Formula & Symmetry & Case & Theory & Remark & Result & experimental value \\
\hline
NaBaTiBiO6 & F-43m & - & PBE & - & shear modulus (Hill average) 65.95 GPa; Young's modulus (Hill average) 169.9 GPa; elastic constant C11 259.1 GPa; elastic constant C12 71.14 GPa; elastic constant C44 51.87 GPa & - \\
monoclinic HfTaTiVSi8 & Cm, No. 8 & uniaxial [010] strain of +2% & MACE-MPA-0 (machine-learned potential) & - & energy relative to the unstrained cell 3.809 meV/atom; uniaxial stress, positive in tension 4.085 GPa & - \\
AgNi2BiO4 & C2/m & - & PBE+U & - & largest spin moment on one atom 1.780 μB & - \\
tetragonal CuCoLa$_{2}$Sb$_{4}$ & P$\bar{4}$m2 & - & PBE & - & net moment 0.15 μB per atom & - \\
orthorhombic CuPt$_{2}$Fe & Pmmm & ε_[010] = -1%, uniaxial & PBEsol & - & longest distance from Fe to its first shell of neighbours 2.737 Å; mean transverse strain 0.398 % & - \\
monoclinic InAgPBr & P2/m & under 3 GPa pressure & r2SCAN & - & volume 21.6 Å³ per atom & - \\
MoSe2 & Pa-3 & - & PBE & - & density of states within about 0.4 eV of the Fermi level 0.474 states/eV per atom; spin polarisation near the Fermi level -23.65 %; largest spin moment on one atom 1.517 μB & - \\
trigonal InAsO$_{4}$ & P3$_{1}$21 & - & SevenNet-0+D3(BJ) (machine-learned potential) & - & volume 15.0 Å³ per atom & - \\
monoclinic HfS$_{3}$ & P2$_{1}$/m & biaxially strained by +4.5% in the (001) plane, cell otherwise fixed & r²SCAN+rVV10 & doubtful & hole mass (harmonic mean over directions) 0.914 m_e & - \\
L12 Pt3In & Pm-3m & - & PBE & - & volume 16.6 Å³ per atom & volume 15.86 Å³/atom (diffraction) \\
trigonal Al$_{3}$CuNiRu & P3m1 & - & TPSS & - & density of states within about 0.2 eV of the Fermi level 0.508 states/eV per atom & - \\
rhombohedral Li$_{5}$Sb & R32 & - & PET-MAD-S 1.6 (machine-learned potential) & - & volume 18.2 Å³ per atom & - \\
cubic MgCa & Pm$\bar{3}$m & - & MS2 & doubtful: it includes the strain energy of another functional's geometry & energy relative to the R-3m order -132.2 meV/atom & - \\
orthorhombic GeSi$_{2}$N$_{4}$ & Imma & +1.6% isotropic strain within the (001) plane & PBEsol+D3(BJ) & - & computed band gap 1.81 eV & - \\
stannite GaZn$_{2}$CuS$_{4}$ & - & ε_[001] = -0.75%, uniaxial & LDA & - & volume 18.2 Å³ per atom & unstrained GaZn2CuS4 (I-42m): volume 19.03 Å³/atom (299 K, diffraction) \\
SnGeSTe & R3m & -3.6% biaxial strain in the (0001) plane, other dimensions held & PBEsol & - & mean distance to the nearest neighbour 2.749 Å; shortest distance from Sn to its first shell of neighbours 2.709 Å; longest distance from Sn to its first shell of neighbours 2.709 Å & - \\
ThCr2Si2-type LaCo2Si2 & I4/mmm & - & PBEsol & - & volume 15.6 Å³ per atom & volume 16.27 Å³/atom (diffraction) \\
trigonal GaYN$_{2}$ & P$\bar{3}$m1 & - & PET-OMat-S (machine-learned potential) & without LO-TO splitting & top optical phonon 609 cm⁻¹ & - \\
wurtzite GaN & P6$_{3}$mc & under 16 GPa pressure & PBEsol & - & lattice constant a 3.105 Å; lattice constant c 5.062 Å; density 6.580 g/cm³; mean distance to the nearest neighbour 1.899 Å; shortest distance from Ga to its first shell of neighbours 1.899 Å; longest distance from Ga to its first shell of neighbours 1.905 Å & GaN (P63mc) at ambient pressure: density 6.1 g/cm³ (298 K); GaN (wurtzite, P63mc) at ambient pressure: a = 3.19, c = 5.19 Å (300 K) \\
rhombohedral Ga$_{2}$NP & R3m & - & PET-OMat-S (machine-learned potential) & - & volume 16.1 Å³ per atom & - \\
tetragonal ZnPb$_{3}$S$_{2}$Te$_{2}$ & P4/mmm & - & MACE-MPA-0 (machine-learned potential) & without LO-TO splitting & top optical phonon 153 cm⁻¹ & - \\
orthorhombic TiZrSn$_{2}$O$_{6}$ & Amm2 & +1.5% isotropic strain within the (001) plane & PBE & - & energy relative to the unstrained cell 4.469 meV/atom; mean in-plane stress, positive in tension 3.514 GPa & - \\
cubic SnSiO$_{4}$ & F$\bar{4}$3m & - & rev-vdW-DF2 & - & computed band gap 2.72 eV & - \\
hexagonal SiC & P6$_{3}$/mmc & ε_[11$\bar{2}$0] = -1%, uniaxial & non-SCC DFTB (tight binding) & - & energy relative to the unstrained cell 1.407 meV/atom; uniaxial stress, positive in tension -3.934 GPa & - \\